DFT results

Y2MgAg3 in P-3m1, No. 164 / DFT-r2SCAN / mean atomic volume 22.1 Å³ per atom
Cs3NdNb2O8 in P-3m1, No. 164 / DFT-r2SCAN / mean atomic volume 21.3 Å³ per atom
La3Al2Sn2 in Immm, No. 71 / DFT-r2SCAN / mean atomic volume 29.2 Å³ per atom
Mg2ZnAl9 in P4/mmm, No. 123 / DFT-r2SCAN / mean atomic volume 16.8 Å³ per atom
CuHgSBr in Pbam, No. 55 / DFT-r2SCAN / mean atomic volume 23.7 Å³ per atom [lab value: volume 23.74 Å³/atom (diffraction)]
Na3Cu(NO3)(P2O7)·3H2O in P21/m / r²SCAN+U / mean atomic volume 10.8 Å³ per atom [lab value: volume 10.88 Å³/atom (150 K, diffraction)]
RhGa3 in P42/mnm / DFT-r2SCAN / mean atomic volume 17.3 Å³ per atom [lab value: RhGa3 (Cmc21): volume 15.56 Å³/atom (diffraction)]
BaCa2Si6 in Immm, No. 71 / DFT-r2SCAN / mean atomic volume 23.4 Å³ per atom
Cs2BaCu2H6 in C2/m / DFT-r2SCAN / mean atomic volume 20.9 Å³ per atom
C4H10N4Si in P21, No. 4 / r²SCAN+rVV10 / mean atomic volume 9.9 Å³ per atom [lab value: volume 10.52 Å³/atom (133 K, diffraction)]
Sc4V2In3N3 in C2/c, No. 15 / DFT-r2SCAN / mean atomic volume 15.8 Å³ per atom
W5CrIr6 in Immm / DFT-r2SCAN / mean atomic volume 14.7 Å³ per atom